DFT results

Ba4V2O8Te (space group Cc) by DFT (r2SCAN) -> calculated smallest valence-to-conduction band separation at the same k-point 2.62 eV
TlMo(PO4)3 (space group R-3) by hybrid DFT (HSE06) -> calculated smallest valence-to-conduction band separation at the same k-point 2.99 eV
Bi6SeO12 (space group R-3) by hybrid DFT (HSE06) -> calculated smallest valence-to-conduction band separation at the same k-point 3.25 eV
RbKCuP (space group P21/m) by hybrid DFT (HSE06) -> calculated smallest valence-to-conduction band separation at the same k-point 1.86 eV, calculated SOC-corrected band gap 1.85 eV
CdGaF5 (space group C2/c) by HSEsol -> calculated smallest valence-to-conduction band separation at the same k-point 6.25 eV, calculated SOC-corrected band gap 6.22 eV, ρ 4.89 g/cm³, signed distance to the hull of all other phases (positive above) 7 meV atom⁻¹
AlTaCl8 (space group C2/m) by hybrid DFT (HSE06) -> calculated smallest valence-to-conduction band separation at the same k-point 3.96 eV, calculated SOC-corrected band gap 3.85 eV
W2Te3Se (space group P63/mmc) by hybrid DFT (HSE06) -> calculated smallest valence-to-conduction band separation at the same k-point 1.24 eV, calculated SOC-corrected band gap 0.96 eV
LiLa3SnTe3 (space group Cc) by hybrid DFT (HSE06) -> calculated smallest valence-to-conduction band separation at the same k-point 0.31 eV
KBa3Hf2TaO10 (space group P4/mmm) by hybrid DFT (HSE06) -> calculated smallest valence-to-conduction band separation at the same k-point 2.30 eV
Mg2HfO4 (space group P4122) by hybrid DFT (HSE06) -> calculated smallest valence-to-conduction band separation at the same k-point 6.62 eV
TlSr2RuO6 (space group P21/c) by hybrid DFT (HSE06) -> calculated smallest valence-to-conduction band separation at the same k-point 2.12 eV
La7SnTa7MoO32 (space group P1) by r2SCANh -> calculated smallest valence-to-conduction band separation at the same k-point 1.93 eV, calculated SOC-corrected band gap 1.87 eV, ρ 7.47 g/cm³, signed distance to the hull of all other phases (positive above) 47 meV atom⁻¹
BaCaAgIO6 (space group Pc) by hybrid DFT (HSE06) -> calculated smallest valence-to-conduction band separation at the same k-point 2.71 eV, calculated SOC-corrected band gap 2.69 eV, ρ 5.75 g/cm³, signed distance to the hull of all other phases (positive above) 40 meV atom⁻¹
SrMgSi2S6 (space group I4/mcm) by hybrid DFT (HSE06) -> calculated smallest valence-to-conduction band separation at the same k-point 4.00 eV
K3BiPa2O9 (space group Cmmm) by DFT (r2SCAN) -> calculated smallest valence-to-conduction band separation at the same k-point 1.56 eV
Cu15Sc7Ir8O30 (space group C2/m) by hybrid DFT (HSE06) -> calculated smallest valence-to-conduction band separation at the same k-point 2.81 eV, calculated SOC-corrected band gap 2.76 eV, ρ 7.41 g/cm³, signed distance to the hull of all other phases (positive above) 47 meV atom⁻¹
Ag2Nb3O7F3 (space group P21) by r2SCAN+rVV10 -> calculated smallest valence-to-conduction band separation at the same k-point 2.07 eV
Ni4Ta2O9 (space group P-3c1) by hybrid DFT (HSE06) -> calculated smallest valence-to-conduction band separation at the same k-point 4.76 eV, ρ 7.76 g/cm³, signed distance to the hull of all other phases (positive above) 11 meV atom⁻¹
cubic silver phosphate by r2SCANh -> calculated smallest valence-to-conduction band separation at the same k-point 1.60 eV, ρ 6.39 g/cm³, signed distance to the hull of all other phases (positive above) 5 meV atom⁻¹ [expt.: density 6.37 g/cm³]
BiCoO3 (space group P21/m) by r2SCAN+U -> calculated smallest valence-to-conduction band separation at the same k-point 2.18 eV
In6Se7 (space group P21/m) by hybrid DFT (HSE06) -> calculated smallest valence-to-conduction band separation at the same k-point 0.31 eV, calculated SOC-corrected band gap 0.30 eV [expt.: smallest direct gap 0.77 eV (300 K, microthermoreflectance), band gap 0.73 eV (300 K, microtransmittance)]
Tl3AsO3 (space group R3m) by hybrid DFT (HSE06) -> calculated smallest valence-to-conduction band separation at the same k-point 2.61 eV
Cd2Cr3IrS8 (space group P4332) by hybrid DFT (HSE06) -> calculated smallest valence-to-conduction band separation at the same k-point 2.31 eV
LiCdAlF6 (space group P-6c2) by hybrid DFT (HSE06) -> calculated smallest valence-to-conduction band separation at the same k-point 7.66 eV
Ta2Co2GeSi (space group P-4m2) by DFT (r2SCAN) -> calculated smallest valence-to-conduction band separation at the same k-point 1.75 eV
Cs18Br19 (space group P2/m) by hybrid DFT (HSE06) -> calculated smallest valence-to-conduction band separation at the same k-point 3.26 eV
SnVO4 (space group Cmmm) by hybrid DFT (HSE06) -> calculated smallest valence-to-conduction band separation at the same k-point 2.90 eV, ρ 5.98 g/cm³, signed distance to the hull of all other phases (positive above) 34 meV atom⁻¹
NaLiMgSiTe4 (space group I-4) by hybrid DFT (HSE06) -> calculated smallest valence-to-conduction band separation at the same k-point 2.77 eV, calculated SOC-corrected band gap 2.27 eV, ρ 3.81 g/cm³, signed distance to the hull of all other phases (positive above) 9 meV atom⁻¹
Hf2TiO6 (space group P212121) by hybrid DFT (HSE06) -> calculated smallest valence-to-conduction band separation at the same k-point 5.22 eV, ρ 8.30 g/cm³, signed distance to the hull of all other phases (positive above) 76 meV atom⁻¹
Cs2MgTe2 (space group P42/mcm) by hybrid DFT (HSE06) -> calculated smallest valence-to-conduction band separation at the same k-point 2.99 eV, calculated SOC-corrected band gap 2.94 eV
Li2AgSb (space group F-43m) by hybrid DFT (HSE06) -> calculated smallest valence-to-conduction band separation at the same k-point 0.91 eV
InGa2O3N (space group Ima2) by hybrid DFT (HSE06) -> calculated smallest valence-to-conduction band separation at the same k-point 2.14 eV, calculated SOC-corrected band gap 2.14 eV, ρ 6.61 g/cm³, signed distance to the hull of all other phases (positive above) 153 meV atom⁻¹